First-principles data

At the DFT-LDA level, β-AuTi<sub>3</sub> (Pm-3n) shows a density of states within about 0.4 eV of the Fermi energy of 1.153 states/eV per atom.

At the r²SCAN level, breithauptite (NiSb) (P63/mmc) shows a density of states within about 0.4 eV of the Fermi energy of 0.506 states/eV per atom.

According to LAK, Ga substituting for Al in Ti3Ta3Al2C4 (P-3m1) (25% Ga) has a density of states within about 0.4 eV of the Fermi energy of 0.265 states/eV per atom.

At the PBE+D3(BJ) level, substitutional Te on the As site (next to 3 Mg and 1 Sn) in SnMgAs<sub>2</sub> (R3m) (1 in 14) shows a density of states within about 0.4 eV of the Fermi energy of 0.133 states/eV per atom.

According to revTPSS, GeSi<sub>3</sub>C<sub>3</sub>Sn (Cm) has a density of states within about 0.4 eV of the Fermi energy of 0.096 states/eV per atom.

At the optB88-vdW level, AuPtAg (C2/c) shows a density of states within about 0.4 eV of the Fermi energy of 0.479 states/eV per atom.

At the GGA-PBEsol level, ordered TiGe<sub>0.5</sub>Si<sub>1.5</sub> (P2) shows a density of states within about 0.4 eV of the Fermi energy of 0.358 states/eV per atom.

According to r²SCAN+rVV10, NiCoFe<sub>6</sub>B<sub>8</sub> (Pm) has a density of states within about 0.4 eV of the Fermi energy of 0.584 states/eV per atom, a degree of spin polarisation around E<sub>F</sub> of -33.35 % and a maximum local spin moment of 1.759 μ_B.

According to GGA-PBE, a substitutional W atom in Nb (niobium) (1 in 32) has a density of states within about 0.4 eV of the Fermi energy of 1.342 states/eV per atom.

According to GGA-PBEsol, O'3-sodium nickel oxide has a density of states within about 0.4 eV of the Fermi energy of 0.300 states/eV per atom, a degree of spin polarisation around E<sub>F</sub> of 67.65 % and a maximum local spin moment of 0.696 μ_B. Measurements on NaNiO2 (C2/m) find an ordered moment of 1 μB (monoclinic Jahn-Teller distorted layered structure, powder, for Ni, neutron diffraction).

According to PBEsol+U, NbMoAl6 (P4/mmm) (remark: doubtful) has a density of states within about 0.4 eV of the Fermi energy of 0.364 states/eV per atom.

At the r²SCAN level, substitutional Mn on the Cr site in CrMo<sub>3</sub>N<sub>4</sub> (P-6m2) (1 in 4) shows a density of states within about 0.4 eV of the Fermi energy of 0.410 states/eV per atom, a degree of spin polarisation around E<sub>F</sub> of 13.01 % and a maximum local spin moment of 3.342 μ_B.